Computed values

[HSE06@PBE] SnGeO2 in P4/nmm, (001) plane strained biaxially by +1.5%, remaining dimensions unchanged: computed E_g^dir = 2.611 eV
[GW (G0W0 from PBE)] GaN in P63/mmc: computed E_g^dir = 2.717 eV; vs measured: GaN (hexagonal, P63mc): band gap = 3.44 eV (298 K)
[HSE06@PBE] PbSb2O6 in P-31m, (10-10)-plane biaxial strain: +1.6%: computed E_g^dir = 3.694 eV
[PBE0@PBE] Ru2GeSi in P21, at 1.5 GPa (remark: doubtful: the k-points may have missed a band edge, or a crossing of bands): computed E_g^dir = 0.998 eV; vs measured: RuSi0.5Ge0.5 (alloy, P213) at ambient pressure: band gap = 0.2 eV (electrical transport)
[r2SCAN] WS2 in P63/mmc, -3% biaxial strain in the (0001) plane: computed E_g^dir = 2.350 eV; vs measured: unstrained WS2 (P63/mmc): smallest direct gap = 2.0 eV (300 K, A exciton transition energy, exciton binding not added)
[r²SCANh] Si5Ge3 in P-43m, ε_[110] = -0.75%, uniaxial: computed E_g^dir = 1.060 eV
[HSE06@PBE] Ge2SiN4 in I-42d: computed E_g^dir = 4.048 eV
[HSE06@PBE] Al2TeSe in R3m, on the lattice of Ga2TeSe: computed E_g^dir = 1.540 eV
[GW (G0W0 from PBE)] RbAgS in P4/nmm: computed E_g^dir = 1.482 eV
[HSE06@PBE] MgCd3S2Se2 in P3m1, cell parameters taken from MgZn3S2Se2: computed E_g^dir = 2.164 eV
[HSE06] Ba2ZrTiO6 in P4/mmm, at 4 GPa: computed E_g^dir = 3.825 eV
[mBJ] Al3GaO6 in R3: computed E_g^dir = 6.494 eV; vs measured: Al3GaO6 (alloy, R-3c): band gap = 7.88 eV (film, XPS energy-loss onset)
[GLLB-SC] MgGeO2 in P4mm, under an applied pressure of 1.5 GPa: computed E_g^dir = 3.163 eV
[LDA] In2GaAlN4 in Cm: computed E_g^dir = 0.659 eV
[r2SCAN] Sn2PtS4Se2, sheet, -1.6% biaxial strain in its plane: computed E_g^dir = 2.016 eV
[PBE] GeSi7 in P-43m, ε_[111] = -2%, uniaxial: computed E_g^dir = 0.228 eV
[PBE0] alpha-cristobalite GeO2: computed E_g^dir = 6.106 eV; vs measured: GeO2 (rutile, P42/mnm): band gap = 4.68 eV (10 K, optical absorption)
[GW (G0W0 from PBE)] cubic perovskite KMgF3 in Pm-3m, +1% biaxial strain in the (110) plane: computed E_g^dir = 11.25 eV
[HSE06@PBE] In2AlGaO6 in R3, under an applied pressure of 3 GPa: computed E_g^dir = 3.888 eV
[PW91] CuAu-ordered GaAlAs2 in P-4m2, +2% [001] uniaxial strain, lateral dimensions fixed: computed E_g^dir = 1.032 eV
[HSE06] Ti2CO2 in I-4m2, under an applied pressure of 12 GPa: computed E_g^dir = 1.508 eV
[HSE06] Sc2InN3 in C2/m: computed E_g^dir = 2.944 eV
[r2SCAN] Pb3ZrTi2O9 in Pm, +1.6% biaxial strain in the (010) plane, other dimensions held: computed E_g^dir = 2.690 eV
[PBE0] In2AlP2As in Cm: computed E_g^dir = 2.485 eV
[r²SCANh] Ga4PN3 in P-43m: computed E_g^dir = 0.621 eV
[B3LYP] Ba2ScTaO6 in Pmm2, (010)-plane biaxial strain: -2%: computed E_g^dir = 2.859 eV; vs measured: unstrained Ba2ScTaO6 (Fm-3m): band gap = 4.66 eV (powder, diffuse reflectance)
[PBEsol] half-Heusler LiMgBi: computed E_g^dir = 0.558 eV; vs measured: band gap = 0.4 eV (antifluorite type)
[PBE0@PBE] PbBr2 in P42/mnm: computed E_g^dir = 4.041 eV; vs measured: PbBr2 (Pnma): band gap = 4.1 eV (8 K, two-photon excitation spectroscopy)
[PBE] BaSr2Zr3O9 in Cmmm: computed E_g^dir = 3.506 eV
[GW (G0W0 from PBE)] Sc2Ge2Te5 in P-3m1: computed E_g^dir = 1.130 eV
[PBEsol] Ba2TiSnO6 in Fm-3m, under an applied pressure of 8 GPa: computed E_g^dir = 3.304 eV
[r2SCAN] triclinic CaGe2O5, ε_[010] = -1.5%, uniaxial: computed E_g^dir = 3.051 eV